Calculated properties

In₄RhIr (#123) was studied in PET-OMAD-S (machine-learned potential) (remark: without LO-TO splitting), where its top optical phonon equals 179 cm⁻¹.
Within HSE06+D3, CTe₂ (#136) (external pressure of 1 GPa) is found to have a calculated band gap of 0.97 eV.
Within TASK, C₂H₈MnN₂O₄Te₂ (#14) (external pressure of 8 GPa) is found to have a net moment of 0.26 μB per atom.
Ta₂TiS₂Se₄ (#156) was studied in optB88-vdW (remark: doubtful: it includes the strain energy of another functional's geometry), where its energy of formation equals -1.05 eV per atom.
Within r²SCAN, CoCu2Al4 (C2/m) is found to have a lattice constant a of 8.336 Å, a lattice constant b of 2.775 Å, a lattice constant c of 8.011 Å, a density of 5.277 g/cm³, a mean distance to the nearest neighbour of 2.526 Å and a β of the conventional cell of 93.11 °.
VSn2O6 (P42/mnm) was studied in GGA-PBEsol (remark: not the ground state), where its net moment equals 0.11 μB per atom.
Be₄CdS₃Te₂ (#44) ([001], [100] shear strain component = +1.12%) was studied in HLE16, where its hole mass (harmonic mean over directions) equals 0.557 m_e.
Sn₂Mg₃S₂Te₃ (#160) was studied in GGA-PBEsol, where its energy of formation equals -0.72 eV per atom.
FeNaCs₂ClF₅ (#107) was studied in HSE, where its net moment equals 0.50 μB per atom.
Within PET-OMat-S (machine-learned potential), Rh4NiCu (P3m1) (-2.4% uniaxial strain along [0001]) is found to have an energy relative to the unstrained cell of 6.580 meV/atom and a uniaxial stress, positive in tension of -6.552 GPa.
NiPtBa₂S₆ (#225) (external pressure of 2 GPa) was studied in r²SCAN, where its density of states within about 0.2 eV of the Fermi level equals 1.034 states/eV per atom.
Within SevenNet-0 (machine-learned potential), Ti2CrRuN4 (P3m1) is found to have a volume of 9.7 Å³ per atom.
MgCd₂SSe₂ (#164) was studied in PET-OMAD-S (machine-learned potential), where its bulk modulus equals 68 GPa.
Within LDA, a nanosheet of SnZrS₂Se₂ (remark: doubtful) is found to have a work function of 6.37 eV.
Within r²SCAN, MgAu₄Ca₅ (#123) (-2.4% strain applied along the [001] axis) is found to have a lattice constant a of 3.676 Å, a lattice constant c of 18.34 Å, a density of 6.784 g/cm³, a mean distance to the nearest neighbour of 3.137 Å, a shortest distance from Au to its first shell of neighbours of 3.081 Å and a longest distance from Au to its first shell of neighbours of 3.163 Å.
Within rSCAN, beta-HgS (F-43m) is found to have a volume of 26.3 Å³ per atom. Measurements on HgS (F-43m) find a volume of 25.05 Å³/atom (diffraction).
V₂NbHfN₄ (#123) was studied in r²SCAN, where its density of states within about 0.2 eV of the Fermi level equals 0.463 states/eV per atom, its spin polarisation near the Fermi level equals 36.51 % and its largest spin moment on one atom equals 1.862 μB.
Within GGA-PBEsol, Cu₂Pd₆B (#225) (+2% (001) biaxial strain) is found to have a reflectance at 589 nm of 64.44 %, a refractive index at 589 nm of 2.079, an extinction coefficient at 589 nm of 3.730, a refractive index at 193 nm of 1.540 and an extinction coefficient at 193 nm of 1.569.
Within rev-vdW-DF2, Ba5Sr3Ca2Zn2 (I4mm) (I4mm order with 47% unlike pairs) (remark: doubtful: it includes the strain energy of another functional's geometry) is found to have an energy relative to the Imm2 order of -5.496 meV/atom.
stannite ZnCu₂SiTe₄ (#121) (+1.5% strain applied along the [110] axis) was studied in HSE, where its calculated smallest direct gap equals 1.087 eV. Measurements on unstrained ZnCu2SiTe4 (stannite, I-42m) find a band gap of 1.47 eV (300 K, direct).
NaHSe (#9) was studied in GGA-PBEsol, where its volume equals 24.3 Å³ per atom.
Within PBEsol+DMFT, AlPd₂ (#194) is found to have a largest lasting moment of a d shell in the paramagnet of 0.011 μB, a largest instantaneous moment of a d shell of 0.686 μB and a mass enhancement of the quasiparticles of 1.008.
CaPS₃ (#148) was studied in LDA, where its calculated smallest direct gap equals 2.668 eV.
Within r²SCAN, ScAuCd (P4/mmm) is found to have a density of 9.995 g/cm³, a mean distance to the nearest neighbour of 2.948 Å, a lattice constant a of 3.587 Å, a lattice constant c of 9.151 Å and a mean distance from the Cd site to its 10 nearest neighbours of 2.991 Å.
Ga₂MnSbO₈ (#65) (external pressure of 10 GPa) was studied in r2SCAN+rVV10, where its density of states within about 0.4 eV of the Fermi level equals 0.226 states/eV per atom, its spin polarisation near the Fermi level equals 75.57 % and its largest spin moment on one atom equals 2.322 μB.
VSn₂In₃Ca₃O₁₄ (#150) was studied in r²SCAN (remark: doubtful), where its extinction coefficient at 589 nm equals 0.162.
Rh₃PtCo₄ (#160) (external pressure of 2.5 GPa) was studied in r²SCAN, where its volume equals 12.6 Å³ per atom.
Pb₄CdSSe₄ (#87) was studied in PET-MAD-S 1.6 (machine-learned potential), where its bulk modulus equals 49 GPa.
Tl2NiCl5 (I4mm) was studied in r²SCAN, where its hole mass (harmonic mean over directions) equals 2.275 m_e, its shear modulus (Hill average) equals 3.04 GPa, its Young's modulus (Hill average) equals 8.64 GPa, its elastic constant C11 equals 25.30 GPa, its elastic constant C12 equals 12.53 GPa and its elastic constant C13 equals 15.15 GPa.
Within rev-vdW-DF2, BSe (#166) (external pressure of 3 GPa) is found to have a hole mass (harmonic mean over directions) of 0.462 m_e.
La2Ni4CoSi3 (P-4m2) was studied in r²SCAN, where its energy of formation equals -0.63 eV per atom.
Within LDA, LuSeCl (#59) is found to have a volume of 25.4 Å³ per atom.